DFT results

r2SCAN predicts that TaMoN2 [P-3m1, trigonal] has an average DOS within approximately ±0.2 eV of the Fermi level of 0.400 states/eV per atom and a ⟨v_F⟩ of 6.117 10⁵ m/s.
MACE-MPA-0 (machine-learned potential) predicts that Pd2Ni2SiGe3 [Pm] (+2.4% biaxial strain in the (001) plane) has an energy difference ΔE with respect to the unstrained lattice of 8.032 meV per atom and a mean in-plane stress σ_∥ (positive = tensile) of 3.511 GPa.
r2SCAN predicts that InLa [Pm-3m, cubic] (at the lattice parameters of ThLa) has an average nearest-neighbor distance of 3.542 Å and an average distance from the In site to its 8 nearest neighbors of 3.542 Å.
PET-OMAD-S (machine-learned potential) predicts that TiMn2 Laves phase has a cell volume per atom of 12.2 Å³ per atom. Measurements on TiMn2 (P63/mmc) find a volume of 13.27 Å³/atom (diffraction).
SevenNet-0 (machine-learned potential) predicts that a two-dimensional crystal of WVS4 has a lowest q = 0 optical phonon frequency ν_opt (minus sign if imaginary) of 108.7 cm-1.
rev-vdW-DF2 gives ScB5As6 [Amm2, orthorhombic] an E_form of 0.46 eV per atom.
PBEsol predicts that GdZnTl [P63/mmc, hexagonal] (ε_biax = +1.6% in the (0001) plane, all other strains zero) has an average nearest-neighbor distance of 2.921 Å, a shortest Tl–X distance (X in the first shell) of 2.744 Å and a d_max from Tl to its first coordination shell of 2.744 Å.
PET-OMat-S (machine-learned potential) gives In5AsSb4 [R3m] a lowest q = 0 optical phonon frequency ν_opt (minus sign if imaginary) of 20.32 cm-1.
HSEsol gives Sn4SSe2Te [Pmm2, orthorhombic] (biaxial ε_∥ = -2%, (001) plane) a calculated VBM–CBM gap of 0.00 eV.
MS2 gives NiMn2SnO6 [R3, rhombohedral] (ε_biax = +3% in the (0001) plane, all other strains zero) a magnetization M of 0.60 μB per atom.
PET-OMat-S (machine-learned potential) predicts that B4Ge [R-3m, rhombohedral] has a cell volume per atom of 9.6 Å³ per atom.
rev-vdW-DF2 gives Ge4Sb3Br3 [P21/m, monoclinic] an average DOS within approximately ±0.4 eV of the Fermi level of 0.427 states/eV per atom.
PBEsol gives CuHg3S4 [Pmm2, orthorhombic] (biaxial ε_∥ = -1%, (010) plane) a cell volume per atom of 22.6 Å³ per atom.
LDA gives Ga5InAsSb5 [Pmm2, orthorhombic] a cell volume per atom of 27.8 Å³ per atom.
PET-OMat-S (machine-learned potential) gives InTiAs2 [P3m1, trigonal] a lowest q = 0 optical phonon frequency ν_opt (minus sign if imaginary) of 35.07 cm-1.
PBEsol0 gives Sb2S3 [R-3m, rhombohedral] a calculated VBM–CBM gap of 1.04 eV. Experiment gives Sb2S3 (Pnma) a band gap of 1.78 eV (298 K, direct).